First-principles data

We ran PET-MAD-S 1.6+D3(BJ) (machine-learned potential) on trigonal Te [P3121] (+2.25% shear strain between [1-100] and [11-20]) (remark: without LO-TO splitting) and found that its highest-frequency Γ mode without LO–TO splitting is 136 cm^-1. Measurements on unstrained Te (crystalline tellurium, P3121) find a highest zone-centre phonon of 142 cm⁻¹ (Raman scattering).